Computed values

Compound	Space group	measured	Functional	Cell volume per atom [Å3/atom]
V3GaB8	P6/mmm	-	r2SCAN	8.4
3R-MoS₂	-	volume = 17.73 Å³/atom (diffraction)	vdW-DF3-opt2	17.7
Pb4Sn2VSbO13	P21	-	r2SCANh	13.8
MoVC₂	No. 194	-	r2SCAN	9.6
Mg₁₂Ba₂Ge₇	No. 174	-	HSE06	22.4
RuSeS	No. 198	-	HSE06	16.0
Mn₂₃SbO₄₈	No. 65	-	r2SCAN+U	9.4
AlMnF₆	No. 2	-	r2SCAN+U	11.5